{"formula": "Sc₃BiSe₄Cl₄", "sg": "Cm", "xc": "rVV10", "V/N [A^3/atom]": 26.7}
{"formula": "Na2YbCl4", "sg": "I4/mmm", "xc": "PBEsol", "V/N [A^3/atom]": 28.6}
{"formula": "TaNi3", "sg": "Pmmn", "xc": "EAM (force field)", "V/N [A^3/atom]": 11.9, "lab value": "volume 12.34 Å³/atom (diffraction)"}
{"formula": "B₃N₂P", "sg": "I-4m2", "case": "pressurized to 3 GPa", "xc": "PBEsol", "V/N [A^3/atom]": 7.5}
{"formula": "NaScO₂", "sg": "I-42d", "xc": "PET-OMat-S (machine-learned potential)", "V/N [A^3/atom]": 15.7, "lab value": "NaScO2 (R-3m): volume 11.77 Å³/atom (diffraction)"}
{"formula": "NbMo", "sg": "Imma", "xc": "LDA", "V/N [A^3/atom]": 15.9}
{"formula": "Ti₄Zn₃", "sg": "P6/mmm", "xc": "PBEsol", "V/N [A^3/atom]": 15.0}
{"formula": "ReMoB2", "sg": "Amm2", "xc": "PBEsol", "V/N [A^3/atom]": 10.0}
{"formula": "SrAgIn", "sg": "Imm2", "case": "-2.25% biaxial strain in the (001) plane", "xc": "HSE06", "V/N [A^3/atom]": 27.5}
{"formula": "Ga₂Al₂N₃Sb", "sg": "P3m1", "case": "pressurized to 5 GPa", "xc": "HSE06", "V/N [A^3/atom]": 13.9}
{"formula": "L12 FePd3", "sg": "Pm-3m", "case": "at 7.5 GPa", "xc": "PBEsol", "V/N [A^3/atom]": 13.5}
{"formula": "Y₂Au₂Sn", "sg": "Immm", "xc": "r2SCAN", "V/N [A^3/atom]": 23.7}